According to DFT (PBEsol), AgSbSe<sub>2</sub> (silver antimony selenide) (R-3m, #166) has a V/N of 22.8 Å³/atom.
According to rev-vdW-DF2, Hf<sub>2</sub>Si<sub>3</sub>C<sub>4</sub>Ge (R3m, #160) (-1.5% equibiaxial strain in (0001)) has a V/N of 13.4 Å³/atom.
In experiments on ZrAg (P4/nmm), the volume is 19.85 Å³/atom (diffraction). At the PET-MAD-S 1.6 (machine-learned potential) level, ZrAg (Pm-3m, #221) shows a V/N of 20.4 Å³/atom.
According to DFT (PBE), Ni<sub>3</sub>Cd<sub>3</sub>AlAs (Pmm2, #25) (P = 5 GPa) has a V/N of 15.4 Å³/atom.
At the PET-OMat-S (machine-learned potential) level, ZrTi<sub>2</sub>N<sub>3</sub> (I4/mmm, #139) shows a V/N of 10.6 Å³/atom.
At the DFT (PBEsol) level, Co<sub>3</sub>PdSi<sub>8</sub> (C2/m, #12) shows a V/N of 13.2 Å³/atom.
As measured, unstrained ThGa2 (P6/mmm) has a volume of 22.17 Å³/atom (diffraction). At the r2SCAN meta-GGA level, ThGa2 (P6/mmm) (+1.5% biaxial strain in the (0001) plane) shows a V/N of 22.5 Å³/atom.
According to DFT (PBE), Y2CaS4 (Fd-3m) has a V/N of 27.2 Å³/atom.
At the SevenNet-l3i5 (machine-learned potential) level, ordered Mg<sub>0.2</sub>Zn<sub>0.8</sub>O (Cm, #8) (-1% equibiaxial strain in (100)) shows a V/N of 12.2 Å³/atom.
According to PET-OMat-S+D3(BJ) (machine-learned potential), InB<sub>3</sub>N<sub>3</sub>P (Pmm2, #25) has a V/N of 12.6 Å³/atom.
Measurements on unstrained Ba2CuO2Cl (R-3m) find a volume of 24.99 Å³/atom (diffraction). According to PET-OMat-S (machine-learned potential), Ba2CuO2Cl (R-3m) (+2% biaxial strain in the (0001) plane) has a V/N of 26.5 Å³/atom.
At the revPBE+D3(BJ) level, ordered InP<sub>0.5</sub>As<sub>0.5</sub> (P-4m2, #115) shows a V/N of 26.8 Å³/atom.
In experiments on unstrained CuInO2 (R-3m), the volume is 13.60 Å³/atom (diffraction). According to DFT (PBEsol), 2H delafossite copper indium oxide (+1.6% equibiaxial strain in (11-20)) has a V/N of 13.9 Å³/atom.
At the Stillinger-Weber (force field) level, ordered CdS<sub>0.875</sub>Se<sub>0.125</sub> (P3m1, #156) shows a V/N of 25.2 Å³/atom.
At the MACE-MPA-0 (machine-learned potential) level, In<sub>3</sub>Na<sub>5</sub>O<sub>4</sub> (I4/mmm, #139) shows a V/N of 17.4 Å³/atom.
At the DFT (PBE) level, ordered Ta<sub>0.5</sub>Nb<sub>0.5</sub>N (Cm, #8) shows a V/N of 10.9 Å³/atom.
At the DFT (PBEsol) level, RuIrSi<sub>4</sub> (R-3m, #166) shows a V/N of 15.0 Å³/atom.
Experimentally, unstrained VB2 (P6/mmm) has a volume of 7.82 Å³/atom (diffraction). According to DFT (PBEsol), hexagonal vanadium diboride (+1.6% strain applied along the [1-100] axis) has a V/N of 7.7 Å³/atom.
At the rev-vdW-DF2 level, zinc-blende HfC (F-43m) (at 8 GPa) shows a V/N of 15.1 Å³/atom.
According to DFT (PBEsol), Ba<sub>3</sub>GeTe<sub>4</sub> (Pm-3m, #221) has a V/N of 39.2 Å³/atom.
At the vdW-DF2 level, Ti<sub>3</sub>VB<sub>4</sub> (Pm, #6) (+1% equibiaxial strain in (001)) shows a V/N of 10.9 Å³/atom.
At the DFT (PBEsol) level, FeCuSbAs (P3m1, #156) shows a V/N of 16.1 Å³/atom.
At the PW91 level, InLiO (P4/mmm, #123) shows a V/N of 14.0 Å³/atom.
According to PBE+U, Eu<sub>2</sub>Re<sub>3</sub>Ru (P6<sub>3</sub>/mmc, #194) has a V/N of 19.3 Å³/atom.
Measurements on unstrained ZnO (P63mc) find a volume of 11.90 Å³/atom (293 K, diffraction). According to rigid-ion Morse (force field), rock-salt ZnO (Fm-3m) (-2% biaxial strain in the (111) plane) has a V/N of 8.8 Å³/atom.
At the GFN1-xTB (tight binding) level, In4AsP3 (Cc) shows a V/N of 26.9 Å³/atom.
At the GFN1-xTB (tight binding) level, ordered In<sub>0.5</sub>Ga<sub>0.5</sub>P (P3m1, #156) (-1.6% equibiaxial strain in (0001)) shows a V/N of 23.6 Å³/atom.
At the DFT (PBE) level, ordered Zr<sub>0.5</sub>Ti<sub>0.5</sub>Si (Pmn2<sub>1</sub>, #31) (P = 2.5 GPa) shows a V/N of 16.1 Å³/atom.
As measured, YB2 (P6/mmm) has a volume of 12.12 Å³/atom (diffraction). According to rSCAN, AlB2-type yttrium diboride has a V/N of 12.1 Å³/atom.
According to r2SCAN meta-GGA, ordered Hf<sub>0.25</sub>Ti<sub>0.75</sub>N (C2/m, #12) (-2% equibiaxial strain in (100)) has a V/N of 9.8 Å³/atom.
According to r2SCAN meta-GGA, Ta<sub>3</sub>PtSi<sub>4</sub> (Pm, #6) has a V/N of 15.2 Å³/atom.
At the r2SCAN meta-GGA level, Ti<sub>2</sub>NbTa<sub>2</sub>C<sub>5</sub> (Imm2, #44) shows a V/N of 10.8 Å³/atom.